Computed values

At the PET-OMAD-S (machine-learned potential) level, CaAgTeF [P4/nmm] shows an average volume per atom of 20 A^3/atom.

In the lab, YPS4 (I41/acd) shows a volume of 22.47 Å³/atom (diffraction). According to PBEsol, YPS4 [I-4] has an average volume per atom of 22 A^3/atom.

Measurements on PbS (Fm-3m) at ambient pressure find a volume of 25.91 Å³/atom (150 K, diffraction). At the PBE level, B1 PbS (at 3 GPa) shows an average volume per atom of 26 A^3/atom.

When OsO2 (P42/mnm) at ambient pressure is measured, the volume is 10.75 Å³/atom (diffraction). At the PET-OMAD-S (machine-learned potential) level, rutile OsO2 (at 10 GPa) shows an average volume per atom of 10 A^3/atom.

In experiments on AgI (F-43m), the volume is 34.31 Å³/atom (diffraction). According to PBEsol, gamma-AgI has an average volume per atom of 34 A^3/atom.

At the PBEsol level, ordered Sn0.125Si0.875 [R3m] shows an average volume per atom of 22 A^3/atom.

According to r2SCAN, YScIn2N4 [P4mm] has an average volume per atom of 13 A^3/atom.

According to MACE-MPA-0 (machine-learned potential), CaCu5 [P6/mmm] has an average volume per atom of 15 A^3/atom.

Experiment gives unstrained AuIn2 (Fm-3m) a volume of 22.91 Å³/atom (diffraction). According to PBEsol, blue gold (AuIn2) (-1% uniaxial strain along [110]) has an average volume per atom of 23 A^3/atom.

According to PBE, CaCuO2 [P4/mmm] has an average volume per atom of 12 A^3/atom.

According to rev-vdW-DF2, HfTiC [R3m] has an average volume per atom of 15 A^3/atom.

When unstrained GaAs (F-43m) is measured, the volume is 22.59 Å³/atom (diffraction). At the GFN1-xTB (tight binding) level, zinc-blende GaAs (+3% biaxial strain in the (001) plane) shows an average volume per atom of 25 A^3/atom.

At the r2SCAN level, delta-Al3Ni2 [P-3m1] shows an average volume per atom of 14 A^3/atom.

When unstrained CdSe (P63mc) is measured, the volume is 28.05 Å³/atom (diffraction). At the MACE-MPA-0 (machine-learned potential) level, zinc-blende CdSe (+0.8% biaxial strain in the (001) plane) shows an average volume per atom of 30 A^3/atom.

In experiments on unstrained InP (F-43m), the volume is 25.41 Å³/atom (diffraction). According to PBEsol, zinc-blende InP [F-43m] (+1.5% uniaxial strain along [001]) has an average volume per atom of 26 A^3/atom.

In the lab, unstrained BN (F-43m) shows a volume of 5.91 Å³/atom (diffraction). At the PET-OMat-S (machine-learned potential) level, w-BN [P63mc] (-2% biaxial strain in the (10-10) plane) shows an average volume per atom of 6 A^3/atom.

Experiment gives AgBr (Fm-3m) a volume of 24.04 Å³/atom (diffraction). According to PBE+D3(BJ), bromargyrite (AgBr) has an average volume per atom of 24 A^3/atom.

In the lab, NbN (P-6m2) shows a volume of 10.44 Å³/atom (diffraction). According to RPBE, WC-type NbN has an average volume per atom of 11 A^3/atom.

According to PBE, RuRhAl2 [P4/mmm] (1 + 1 superlattice) has an average volume per atom of 14 A^3/atom.

According to SevenNet-l3i5 (machine-learned potential), VNb2CN2 [P-6m2] has an average volume per atom of 11 A^3/atom.

Measurements on unstrained Ta (Im-3m) find a volume of 18.06 Å³/atom (diffraction). According to PBEsol, Ta [Im-3m] (-0.5% biaxial strain in the (001) plane) has an average volume per atom of 18 A^3/atom.

According to MACE-MPA-0+D3(BJ) (machine-learned potential), ZnCS3 [R-3c] has an average volume per atom of 17 A^3/atom.

According to PBEsol, NiCuAl2 [P4/mmm] has an average volume per atom of 12 A^3/atom.

According to PBE, Ir3Cu [P-6m2] has an average volume per atom of 14 A^3/atom.